* barium gold gallium phosphide Ba2Au2GaP (No. 187): r2SCAN density 7.81 g/cm3, formation energy ΔEcp relative to the most competing phases 65 meV atom⁻¹, atomization energy per atom 3.70 eV/atom, N(EF) 0.52 per eV per atom
* Mo2B2TeSe5 (No. 156): r2SCAN+D4 minimum eigenvalue of the hole effective-mass tensor 0.41 m_0, highest hole effective mass in any crystal direction 25.85 m_0, separation ΔE between the top valence band and the next lower band at the hole band edge 0.00 eV, avg. intralayer hole eff. mass 0.41 m_0
* HoOBr (No. 129): r2SCAN+D4 cell volume per atom 20.1 A^3/atom
* platinum scandium telluride Pt2ScTe6 (No. 164): rev-vdW-DF2 cell volume per atom 26.5 A^3/atom
* LiSc(CN2)2 (C2/m): PBEsol total magnetic moment per atom 0.00 Bohr magnetons per atom
* delta-AuSn (No. 194): PBEsol logarithmic average phonon frequency ω_log 6.8 meV, λL (clean limit) 33 nm, clean-limit coherence length 2466 nm, λep⟨(ħω)²⟩ 40 meV²
* sodium barium phosphide NaBaP (No. 189): optB86b-vdW cell volume per atom 27.8 A^3/atom [lab value: volume 28.37 Å³/atom (diffraction)]
* CaCdSbBr (P-3m1): HSE06+D3 calculated energy gap 1.64 eV
* ScAlCO (No. 166): PBE0 total magnetic moment per atom 0.00 Bohr magnetons per atom
* cesium lanthanum fluoride CsLaF4 (No. 123): r2SCAN (remark: without LO-TO splitting) highest phonon wavenumber at q = 0 (without LO–TO splitting) 370 cm^-1
* intermetallic Lu2NiPd (No. 51): PBEsol density 11.66 g/cm3, N(EF) 0.57 per eV per atom
* yttrium bismuth thorium oxide Y2BiThO4 (No. 123): r2SCAN+rVV10 minimum ħω_p over polarizations 0.08 eV, solar absorptance of a flat surface 54 %, localized surface plasmon resonance quality factor −ε1/ε2 at 633 nm 0.00, reflectivity R(λ = 633 nm) 41 %